crystal  symmetry  case  method  result  measured
TiSnS₄  Pc  ε_biax = +1.2% in the (001) plane  LDA  computed band-gap energy 0.00 eV  -
zinc-blende ScN  F-43m  -  SevenNet-0 (machine-learned potential)  atomic volume 14.7 Å³ per atom  ScN (Fm-3m): volume 11.46 Å³/atom (diffraction)
Ba₃LaBi₂  Immm  -  MACE-MPA-0 (machine-learned potential)  lowest optical phonon frequency at Γ (imaginary shown as negative) 36.32 cm^-1  -
AlB₇N₈  Cm  at a pressure of 2 GPa  PBE+D3(BJ)  d_max from N to its first coordination shell 1.528 Å; volume change -6.693 %  -
C1b MnPtSn  -  ε_biax = -1% in the (111) plane  PBEsol  DOS near E_F (about ±0.2 eV) 0.609 states/eV per atom; Fermi-surface average of v_F 5.059 10⁵ m/s; spin polarisation of the electronic states near the Fermi level -18.68 %; maximum site-projected spin moment 3.585 μB; strain energy 1.625 meV/atom; ⟨σ_∥⟩ (tension positive) -1.394 GPa  unstrained MnPtSn (cubic half-Heusler, F-43m): ordered moment 3.52 μB (for Mn, 2 K, powder neutron diffraction)
GaAlN₂  P3m1  [11-20] axis strained uniaxially by +2%  PBEsol  a-axis length 3.147 Å; c 5.077 Å; density ρ 4.696 g/cm³; mean NN distance 1.911 Å; shortest bond length from Ga to its first coordination sphere 1.936 Å; d_max from Ga to its first coordination shell 1.962 Å  -
Mg₃MnZn₂O₆  P3m1  ordering with P3m1 symmetry, 12% of pairs unlike  PBEsol  density ρ 4.069 g/cm³; mean NN distance 1.981 Å; a-axis length 3.280 Å; c 31.06 Å  -
cubic CsPbBr₃  -  -  PBE  effective mass of electrons 0.23 m₀  -